Simulation summary

| compound | space group | system | theory | remark | result | observed |
|---|---|---|---|---|---|---|
| SrCaC2O6 | R-3, #148 | - | BLYP | - | volume 14.0 Å³/atom | SrCaC2O6 (Pmc21): volume 12.24 Å³/atom (diffraction) |
| TaNi3 | Pm-3n, #223 | - | WC | - | density of states within about 0.2 eV of the Fermi level 0.916 states/eV per atom | - |
| TaW2CN2 | Cm, #8 | - | optB86b-vdW | - | density of states within about 0.2 eV of the Fermi level 0.311 states/eV per atom | - |
| Mg2Hg4STe5 | P3m1, #156 | - | PET-OMAD-S (machine-learned potential) | - | volume 32.5 Å³/atom | - |
| Cd5SSe3Te | R3m, #160 | - | r2SCAN+rVV10 | - | calculated smallest direct gap 0.382 eV | - |
| K2NaLiS2 | P-4m2, #115 | - | LDA | - | calculated band gap 2.88 eV | - |
| CdAlGaSe3Te | P1, #1 | - | LDA | doubtful: it includes the strain energy of another functional's geometry | energy of mixing from CdGa2Se3Te and CdAl2Se3Te in the P1 structure 2.760 meV/atom | - |
| zinc telluride | F-43m, #216 | shear strain of +4.5% between the [001] and [110] directions | r2SCAN | - | static permittivity 10.6 | unstrained ZnTe (F-43m): static permittivity 9.7 |